{"compound": "HfSiO4", "space_group": "I41/amd", "experiment": "density 6.97 g/cm³ (hafnon (zircon type)), a = 6.572, c = 5.963 Å (zircon)", "method": "PBEsol", "ρ_calc [g/cm³]": 7.003, "average nearest-neighbor distance ⟨dNN⟩ [Å]": 1.710, "c-axis length [Å]": 5.961, "mean Hf–neighbor distance (8 nearest neighbors) [Å]": 2.176}
{"compound": "monoclinic Ag4AlIn3Te8", "space_group": "C2", "method": "r²SCAN", "ρ_calc [g/cm³]": 5.701, "average nearest-neighbor distance ⟨dNN⟩ [Å]": 2.748, "lattice parameter along the a axis [Å]": 9.169, "cell length b [Å]": 12.64, "c-axis length [Å]": 9.167, "lattice parameter β (conventional cell) [degrees]": 90.01}
{"compound": "tetragonal CoRhCu2Al8", "space_group": "P422", "method": "PBEsol", "ρ_calc [g/cm³]": 4.834, "average nearest-neighbor distance ⟨dNN⟩ [Å]": 2.475, "lattice parameter along the a axis [Å]": 5.927, "c-axis length [Å]": 4.936, "mean Rh–neighbor distance (10 nearest neighbors) [Å]": 2.558, "mean Co–neighbor distance (10 nearest neighbors) [Å]": 2.476}
{"compound": "monoclinic Cd3TeSSe", "space_group": "Cm", "method": "r²SCAN", "ρ_calc [g/cm³]": 5.384, "average nearest-neighbor distance ⟨dNN⟩ [Å]": 2.629, "lattice parameter along the a axis [Å]": 16.20, "cell length b [Å]": 4.385, "c-axis length [Å]": 10.38, "lattice parameter β (conventional cell) [degrees]": 105.5}
{"compound": "monoclinic BiSc2SbSe2Te4", "space_group": "Pm", "method": "PBE", "ρ_calc [g/cm³]": 5.562, "average nearest-neighbor distance ⟨dNN⟩ [Å]": 2.833, "lattice parameter along the a axis [Å]": 7.283, "cell length b [Å]": 4.178, "lattice parameter β (conventional cell) [degrees]": 102.2, "mean Sb–neighbor distance (6 nearest neighbors) [Å]": 3.011}
{"compound": "Ge2CSi5", "space_group": "Pm", "method": "PBEsol", "ρ_calc [g/cm³]": 3.445, "average nearest-neighbor distance ⟨dNN⟩ [Å]": 2.151, "lattice parameter along the a axis [Å]": 6.412, "cell length b [Å]": 3.684, "c-axis length [Å]": 6.431, "lattice parameter β (conventional cell) [degrees]": 109.2}
{"compound": "In4PSbAs2", "space_group": "Pmm2", "method": "PBEsol", "ρ_calc [g/cm³]": 5.457, "average nearest-neighbor distance ⟨dNN⟩ [Å]": 2.617, "lattice parameter along the a axis [Å]": 4.341, "cell length b [Å]": 8.717, "c-axis length [Å]": 6.127, "mean Sb–neighbor distance (4 nearest neighbors) [Å]": 2.789}
{"compound": "triclinic Mg4Sn2SiGeN8", "space_group": "P1", "method": "PBEsol", "ρ_calc [g/cm³]": 4.532, "average nearest-neighbor distance ⟨dNN⟩ [Å]": 1.925, "lattice parameter along the a axis [Å]": 5.545, "cell length b [Å]": 5.566, "c-axis length [Å]": 6.746, "mean Si–neighbor distance (4 nearest neighbors) [Å]": 1.786}
{"compound": "orthorhombic HfTaMoNb2C5", "space_group": "Imm2", "method": "PBE", "ρ_calc [g/cm³]": 10.31, "average nearest-neighbor distance ⟨dNN⟩ [Å]": 2.222, "lattice parameter along the a axis [Å]": 3.169, "cell length b [Å]": 4.494, "c-axis length [Å]": 15.86, "mean Ta–neighbor distance (6 nearest neighbors) [Å]": 2.241}
{"compound": "ZnCdTe2", "space_group": "Pmc21", "method": "PBEsol", "ρ_calc [g/cm³]": 5.817, "average nearest-neighbor distance ⟨dNN⟩ [Å]": 2.673, "mean Cd–neighbor distance (4 nearest neighbors) [Å]": 2.800, "mean Zn–neighbor distance (4 nearest neighbors) [Å]": 2.639}
{"compound": "tetragonal barium tellurate", "space_group": "I41/a", "method": "PBE", "ρ_calc [g/cm³]": 5.147, "average nearest-neighbor distance ⟨dNN⟩ [Å]": 1.997, "lattice parameter along the a axis [Å]": 5.747, "c-axis length [Å]": 12.85}
{"compound": "monoclinic YAl3P4", "space_group": "Cm", "method": "PBE", "ρ_calc [g/cm³]": 2.613, "average nearest-neighbor distance ⟨dNN⟩ [Å]": 2.424, "lattice parameter along the a axis [Å]": 14.96, "cell length b [Å]": 4.007, "c-axis length [Å]": 7.041, "lattice parameter β (conventional cell) [degrees]": 117.8}
{"compound": "cesium bismuth bromide perovskite", "experiment": "density 4.65 g/cm³, a = 7.967, c = 9.842 Å (layered vacancy-ordered perovskite, 300 K, powder XRD)", "method": "PBE", "ρ_calc [g/cm³]": 4.323, "average nearest-neighbor distance ⟨dNN⟩ [Å]": 3.096, "lattice parameter along the a axis [Å]": 8.206, "c-axis length [Å]": 10.12, "mean Bi–neighbor distance (6 nearest neighbors) [Å]": 2.892}
{"compound": "orthorhombic Sc3TaO7", "space_group": "C2221", "method": "PBEsol", "ρ_calc [g/cm³]": 5.587, "average nearest-neighbor distance ⟨dNN⟩ [Å]": 2.015, "lattice parameter along the a axis [Å]": 7.205, "cell length b [Å]": 9.991, "c-axis length [Å]": 7.065, "mean Sc–neighbor distance (6 nearest neighbors) [Å]": 2.177}
{"compound": "monoclinic RbK5F6", "space_group": "C2/m", "method": "PBEsol", "ρ_calc [g/cm³]": 2.839, "average nearest-neighbor distance ⟨dNN⟩ [Å]": 2.636, "lattice parameter along the a axis [Å]": 6.566, "cell length b [Å]": 11.37, "c-axis length [Å]": 6.563, "lattice parameter β (conventional cell) [degrees]": 109.5}
{"compound": "hexagonal Mn3Pd3Si2Ge", "space_group": "P-6", "method": "LDA", "ρ_calc [g/cm³]": 8.422, "average nearest-neighbor distance ⟨dNN⟩ [Å]": 2.440, "lattice parameter along the a axis [Å]": 6.392, "c-axis length [Å]": 3.415, "mean Ge–neighbor distance (9 nearest neighbors) [Å]": 2.558, "mean Si–neighbor distance (9 nearest neighbors) [Å]": 2.471}
{"compound": "rhombohedral AlInGa2O6", "space_group": "R3", "method": "PBEsol", "ρ_calc [g/cm³]": 6.231, "average nearest-neighbor distance ⟨dNN⟩ [Å]": 1.931, "lattice parameter along the a axis [Å]": 5.065, "c-axis length [Å]": 13.57, "mean In–neighbor distance (6 nearest neighbors) [Å]": 2.175, "mean Al–neighbor distance (6 nearest neighbors) [Å]": 1.932}
{"compound": "monoclinic Sc2GaIn3N6", "space_group": "C2/m", "method": "PBEsol", "ρ_calc [g/cm³]": 7.001, "average nearest-neighbor distance ⟨dNN⟩ [Å]": 2.215, "lattice parameter along the a axis [Å]": 5.558, "cell length b [Å]": 9.645, "c-axis length [Å]": 5.518, "lattice parameter β (conventional cell) [degrees]": 109.4}
{"compound": "monoclinic Mn2VPO7", "space_group": "Cm", "method": "PBEsol", "ρ_calc [g/cm³]": 3.966, "average nearest-neighbor distance ⟨dNN⟩ [Å]": 1.694, "lattice parameter along the a axis [Å]": 6.358, "cell length b [Å]": 8.511, "c-axis length [Å]": 4.818, "lattice parameter β (conventional cell) [degrees]": 102.7}
{"compound": "monoclinic HfZr3Si2N8", "space_group": "Pm", "method": "PBE", "ρ_calc [g/cm³]": 5.041, "average nearest-neighbor distance ⟨dNN⟩ [Å]": 1.904, "lattice parameter along the a axis [Å]": 8.130, "cell length b [Å]": 3.297, "c-axis length [Å]": 8.619, "lattice parameter β (conventional cell) [degrees]": 117.8}
{"compound": "monoclinic Li2Pd2PtSN8", "space_group": "C2/m", "method": "PBE", "ρ_calc [g/cm³]": 6.136, "average nearest-neighbor distance ⟨dNN⟩ [Å]": 1.898, "lattice parameter along the a axis [Å]": 10.10, "cell length b [Å]": 6.136, "c-axis length [Å]": 5.871, "lattice parameter β (conventional cell) [degrees]": 122.7}
{"compound": "BAl3N4", "space_group": "Pm", "method": "PBEsol", "ρ_calc [g/cm³]": 3.301, "average nearest-neighbor distance ⟨dNN⟩ [Å]": 1.745, "lattice parameter along the a axis [Å]": 5.204, "cell length b [Å]": 2.987, "c-axis length [Å]": 9.563, "lattice parameter β (conventional cell) [degrees]": 90.19}
{"compound": "GaAl4P5", "space_group": "I-4", "method": "PBEsol", "ρ_calc [g/cm³]": 2.707, "average nearest-neighbor distance ⟨dNN⟩ [Å]": 2.364, "lattice parameter along the a axis [Å]": 8.641, "c-axis length [Å]": 5.465, "mean P–neighbor distance (4 nearest neighbors) [Å]": 2.366}
{"compound": "orthorhombic Nb2Co2NiPtSi4", "space_group": "C222", "method": "PBEsol", "ρ_calc [g/cm³]": 8.426, "average nearest-neighbor distance ⟨dNN⟩ [Å]": 2.338, "lattice parameter along the a axis [Å]": 5.138, "cell length b [Å]": 10.00, "c-axis length [Å]": 5.136, "mean Ni–neighbor distance (4 nearest neighbors) [Å]": 2.198}
{"compound": "Sr2CaPbO", "space_group": "P4/mmm", "method": "PBEsol", "ρ_calc [g/cm³]": 5.734, "average nearest-neighbor distance ⟨dNN⟩ [Å]": 2.704, "lattice parameter along the a axis [Å]": 5.094, "c-axis length [Å]": 4.894, "mean Sr–neighbor distance (2 nearest neighbors) [Å]": 2.547, "mean Ca–neighbor distance (2 nearest neighbors) [Å]": 2.447}
{"compound": "tetragonal Sn2GeC", "space_group": "P-4m2", "method": "PBEsol", "ρ_calc [g/cm³]": 6.196, "average nearest-neighbor distance ⟨dNN⟩ [Å]": 2.348, "mean C–neighbor distance (4 nearest neighbors) [Å]": 2.276, "mean Ge–neighbor distance (4 nearest neighbors) [Å]": 2.563}
{"compound": "tetragonal Ti5CoIn2N2", "space_group": "I4/mmm", "method": "PBEsol", "remark": "not the ground state", "ρ_calc [g/cm³]": 6.726, "average nearest-neighbor distance ⟨dNN⟩ [Å]": 2.189, "lattice parameter along the a axis [Å]": 5.858, "c-axis length [Å]": 7.998, "mean Ti–neighbor distance (2 nearest neighbors) [Å]": 2.073, "mean Co–neighbor distance (2 nearest neighbors) [Å]": 1.923}
{"compound": "monoclinic HfTi2Si3C6", "space_group": "Cm", "method": "PBE", "ρ_calc [g/cm³]": 4.847, "average nearest-neighbor distance ⟨dNN⟩ [Å]": 1.950, "lattice parameter along the a axis [Å]": 5.592, "cell length b [Å]": 9.687, "c-axis length [Å]": 5.755, "lattice parameter β (conventional cell) [degrees]": 108.8}
{"compound": "HfZr2In3C6", "space_group": "Pm", "method": "PBEsol", "ρ_calc [g/cm³]": 8.216, "average nearest-neighbor distance ⟨dNN⟩ [Å]": 2.319, "lattice parameter along the a axis [Å]": 5.650, "cell length b [Å]": 3.381, "c-axis length [Å]": 8.228, "lattice parameter β (conventional cell) [degrees]": 91.51}
{"compound": "orthorhombic Al2In2P3As", "space_group": "Amm2", "method": "PBEsol", "ρ_calc [g/cm³]": 4.013, "average nearest-neighbor distance ⟨dNN⟩ [Å]": 2.433, "lattice parameter along the a axis [Å]": 4.051, "cell length b [Å]": 8.074, "c-axis length [Å]": 11.42, "mean In–neighbor distance (4 nearest neighbors) [Å]": 2.547}
{"compound": "cubic Pt3Au", "space_group": "Pm-3m", "method": "PBEsol", "ρ_calc [g/cm³]": 21.05, "average nearest-neighbor distance ⟨dNN⟩ [Å]": 2.794, "lattice parameter along the a axis [Å]": 3.952, "mean Pt–neighbor distance (12 nearest neighbors) [Å]": 2.794, "mean Au–neighbor distance (12 nearest neighbors) [Å]": 2.794}
{"compound": "AlGaF6", "space_group": "R-3", "method": "PBE", "ρ_calc [g/cm³]": 3.608, "average nearest-neighbor distance ⟨dNN⟩ [Å]": 1.842, "lattice parameter along the a axis [Å]": 5.093, "c-axis length [Å]": 12.95, "mean Ga–neighbor distance (6 nearest neighbors) [Å]": 1.916, "mean Al–neighbor distance (6 nearest neighbors) [Å]": 1.831}